Calculated properties

Formula & Space group & Case & Functional & Remark & Result & experimental value \\
\hline
Al$_{3}$P$_{2}$As & No. 8 & - & MACE-MPA-0 (machine-learned potential) & - & bulk modulus B$_{0}$ 93 GPa & - \\
ordered Cd$_{0.625}$Hg$_{0.125}$Zn$_{0.25}$Te & No. 156 & - & PBEsol+D3(BJ) & - & computed direct gap E$_{g}$,dir 0.283 eV & - \\
Sr$_{2}$ZnO$_{2}$Br$_{2}$ & No. 12 & - & B3LYP+SOC & - & computed direct gap E$_{g}$,dir 5.460 eV & - \\
TiIrRuCu & No. 47 & - & SOGGA11 & - & electronic DOS in a window of about ±0.2 eV centered on the Fermi energy 1.086 states/eV per atom; ⟨v$_{F}$⟩ 2.940 10⁵ m/s & - \\
Cr$_{3}$ReFe$_{2}$Al$_{2}$ & No. 69 & - & r2SCAN meta-GGA & - & bulk modulus B$_{0}$ 249 GPa & - \\
CrSn$_{2}$ & No. 139 & - & DFT-LDA & - & electronic DOS in a window of about ±0.2 eV centered on the Fermi energy 0.370 states/eV per atom; ⟨v$_{F}$⟩ 1.893 10⁵ m/s; arithmetic mean of the Voigt and Reuss shear moduli 66.65 GPa; Young's modulus E in the Hill approximation 168.2 GPa; c$_{11}$ 190.5 GPa; c$_{12}$ 86.20 GPa & - \\
In$_{2}$GaAl$_{3}$P$_{6}$ & No. 157 & - & GGA-PBEsol & - & ε(0) 11.8 & - \\
Hf$_{3}$BN & No. 160 & - & r2SCAN+D3(BJ)-ATM & - & electronic DOS in a window of about ±0.2 eV centered on the Fermi energy 0.562 states/eV per atom & - \\
MgMo$_{2}$Pt$_{3}$ & No. 123 & - & SevenNet-l3i5 (machine-learned potential) & - & c$_{44}$ 85.20 GPa; VRH Poisson's ratio 0.346; polycrystalline longitudinal sound velocity 4.511 km/s; aggregate shear-wave velocity V$_{S}$ 2.190 km/s; θ$_{D}$ from elastic constants 291.5 K & - \\
ScBr$_{2}$I & No. 12 & at 2 gigapascals & TASK & - & computed energy gap 2.57 eV & - \\
NiIn$_{2}$ & No. 225 & - & SevenNet-0 (machine-learned potential) & - & lowest ω$_{opt}$(Γ) (< 0 if imaginary) 111.8 cm-1 & - \\
ordered VSi$_{0.75}$Ge$_{0.25}$S & No. 121 & - & rev-vdW-DF2 & doubtful: it includes the strain energy of another functional's geometry & E$_{f}$ -0.56 eV/atom & - \\
Al$_{3}$AsSb$_{2}$ & No. 115 & lattice parameters set to Ga$_{3}$AsSb$_{2}$ values & r2SCAN meta-GGA & - & mean nearest-neighbour distance 2.570 Å; mean bond length between the Al site and its 4 nearest neighbours 2.591 Å & - \\
MoCo$_{4}$ & No. 87 & - & DFT-LDA & - & magnetic moment per atom 0.63 μB/atom & - \\
InAlPAs & P3m1 & +3% shear strain between [1-100] and [0001] & GGA-PBEsol & - & lowest ω$_{opt}$(Γ) (< 0 if imaginary) 40.25 cm-1 & - \\
Cr3Ir & Pm-3n & - & r2SCAN meta-GGA & doubtful & lowest ω$_{opt}$(Γ) (< 0 if imaginary) 93.92 cm-1 & - \\
Zr2ZnGa & P4/mmm & - & MACE-MPA-0 (machine-learned potential) & - & bulk modulus B$_{0}$ 103 GPa & - \\
CaAl$_{2}$S$_{4}$ & No. 166 & sheared by +3% between the [1$\bar{1}$00] and [0001] axes & HSE06+D3 & - & computed direct gap E$_{g}$,dir 2.777 eV; ΔE vs. the undeformed cell 0.661 meV/atom; shear stress 0.324 GPa & unstrained CaAl2S4 (Fddd): band gap 4.83 eV (single crystal, 13 K, optical absorption) \\
Ta$_{3}$MnRh$_{4}$ & No. 139 & - & HSE06 hybrid DFT & - & E$_{f}$ -0.59 eV/atom & - \\
LiSc$_{2}$BiO$_{6}$ & No. 146 & at 8 gigapascals & GGA-PBEsol & - & lowest ω$_{opt}$(Γ) (< 0 if imaginary) 168.1 cm-1; average high-frequency dielectric constant 5.110; long-wavelength refractive index n$_{∞}$ averaged over polarisation directions 2.260; birefringence n$_{∥}$ − n$_{⊥}$ relative to the optic axis -0.079 & - \\
Ti$_{5}$Ta & No. 189 & - & r2SCAN meta-GGA & - & lowest ω$_{opt}$(Γ) (< 0 if imaginary) 82.27 cm-1 & - \\
Cd$_{3}$Hg$_{3}$Se$_{5}$Te & No. 156 & - & PET-MAD-S 1.6 (machine-learned potential) & - & lowest ω$_{opt}$(Γ) (< 0 if imaginary) 15.15 cm-1 & - \\
AlSb & - & at 3 gigapascals & DFT-LDA & - & computed energy gap 1.10 eV & AlSb (F-43m) at ambient pressure: band gap 1.62 eV (300 K) \\
Al4SbBi3 & P-43m & - & HSE06 hybrid DFT & - & computed direct gap E$_{g}$,dir 0.726 eV; harmonic average of the effective mass of holes over crystal directions 0.085 m_0; arithmetic mean of the Voigt and Reuss shear moduli 28.24 GPa; Young's modulus E in the Hill approximation 70.86 GPa; c$_{11}$ 74.39 GPa; c$_{12}$ 34.98 GPa & - \\
ZrPt$_{2}$SSe$_{5}$ & No. 8 & - & HSE06 hybrid DFT & - & computed direct gap E$_{g}$,dir 1.387 eV; harmonic average of the effective mass of holes over crystal directions 0.524 m_0 & - \\
LiGaSSe & No. 24 & (010)-plane biaxial strain: -1% & SevenNet-0 (machine-learned potential) & without LO-TO splitting & ω$_{max}$(Γ) 302 cm-1 & - \\
Sb$_{3}$AsS$_{2}$Se$_{4}$ & No. 8 & - & rVV10 & - & arithmetic mean of the Voigt and Reuss shear moduli 21.81 GPa; Young's modulus E in the Hill approximation 53.90 GPa; maximum phonon frequency at Γ (simulation cell) 216.2 cm-1; VRH Poisson's ratio 0.236 & - \\
Cs$_{3}$TeO$_{4}$F & No. 215 & (111)-plane biaxial strain: -1.5% & SevenNet-l3i5+D3(BJ) (machine-learned potential) & - & mean atomic volume 26.1 Å3/atom & - \\
RbMgScCl$_{6}$ & No. 149 & - & r2SCAN meta-GGA & - & mass density 2.269 g/cm3; mean nearest-neighbour distance 2.587 Å; lattice parameter along the a axis 6.506 Å; lattice parameter c 7.335 Å; mean bond length between the Sc site and its 6 nearest neighbours 2.497 Å & - \\
YGaH6 & R-3m & +2% biaxial strain in the (0001) plane, other dimensions held & r2SCAN meta-GGA & - & mean nearest-neighbour distance 1.809 Å; min. Ga–1NN distance 1.720 Å; longest center-to-vertex distance in the Ga coordination polyhedron 1.720 Å & - \\
Ge$_{3}$H$_{12}$GaN & No. 160 & - & vdW-DF-cx & doubtful: it includes the strain energy of another functional's geometry & E$_{f}$ 0.11 eV/atom & - \\
LaBiO4 & C2/c & - & DFT-LDA & doubtful & harmonic average of the effective mass of holes over crystal directions 2.261 m_0 & - \\